DFT results

compound & symmetry & case & functional & remark & result & expt. \\
\hline
baddeleyite (ZrO2) & - & - & PBEsol & - & a 5.116 Å; unit-cell parameter b 5.201 Å; length of lattice vector c 5.284 Å; density ρ 5.905 g/cm^3; average distance from each atom to its closest neighbor 2.078 Å; conventional unit-cell parameter β 99.59 ° & a = 5.148, b = 5.203, c = 5.316 Å (on the paper's own axes), density 5.65 g/cm³ (monoclinic) \\
monoclinic AlBP2 & C2/m & germanium at the phosphorus position (next to 1 B), 6.25% Ge & PBEsol & - & a 11.97 Å; unit-cell parameter b 3.353 Å; length of lattice vector c 6.285 Å; d_avg (doped site to nearest atom) 2.041 Å; relative change in volume per atom 0.192 % & - \\
rhombohedral BiSbTe3 & R-3m & sheet, 2 layers & LDA & - & average electron effective mass 0.08 m0 & - \\
cubic CsO4Cl & F-43m & (001) surface plane, 16.2 Å film & PBEsol & - & surface energy γ 0.09 J m⁻² & - \\
trigonal Si2CGe & P3m1 & neutral carbon-on-silicon antisite (3-fold site), 36-atom cell, from the pure elements & LDA & - & defect formation energy 4.76 eV & - \\
chalcopyrite CdGeAs2 & - & selenium at the arsenic position, 1 in 16 & rVV10 & - & calculated energy gap between occupied and unoccupied states 0.000 eV & - \\
orthorhombic SnPbCr2O8 & Immm & - & PBEsol & - & near-Fermi-level density of states (DOS, window half-width ≈ 0.4 eV) 0.341 states/eV per atom; spin polarization ratio near the Fermi energy 99.55 %; largest on-site spin moment 2.025 μ_B; mixing energy relative to PbCrO4 and SnCrO4 in the Cmmm structure 5.394 meV atom⁻¹ & - \\
ScCdAlO4 & R3m & neutral Cd vacancy, 28-atom cell & LDA & - & total magnetic moment per cell 2 μ_B; largest on-site spin moment 0.334 μ_B & - \\
libethenite HCu2PO5 & - & - & LDA & - & calculated largest gap near EF 2.558 eV; calculated energy gap between occupied and unoccupied states 0.000 eV & band gap 3.2 eV (powder) \\
trigonal WSSe & P-3m1 & sheet, 1 layer & LDA & doubtful & electron affinity 4.20 eV & - \\
Cd3SSe2 & I-4m2 & (100) surface, 8.6 Å film & r2SCAN & - & calculated VBM–CBM gap 1.83 eV & - \\
tetragonal Hf3CN2 & I4/mmm & - & PBEsol & doubtful: it includes the strain energy of another functional's geometry & formation energy per atom -1.70 eV atom⁻¹ & - \\
Mg2MnB6 & C2/m & (001) surface, 6.1 Å film & PBEsol & - & work function Φ 3.89 eV & - \\
tetragonal Zn2SiGeAs4 & I-4 & iron at the germanium position, 1 in 4 & r2SCAN & - & total magnetic moment per cell 4 μ_B; largest on-site spin moment 3.313 μ_B & - \\
trigonal Mo2Se3Te & P3m1 & neutral tellurium vacancy, 24-atom cell, from the pure elements & vdW-DF-cx & doubtful: it includes the strain energy of another functional's geometry & defect formation energy 2.35 eV & - \\
In4Ga4Se3STe4 & - & sheet & HSE06@PBE & doubtful & ionisation energy 5.79 eV & - \\